C5H4Cl2Cu3N3 (P21/m): calculated and measured properties

Volume: calculated: r²SCAN+rVV10 12.11 Å³/atom | measured: 12.80 Å³/atom (293 K, diffraction)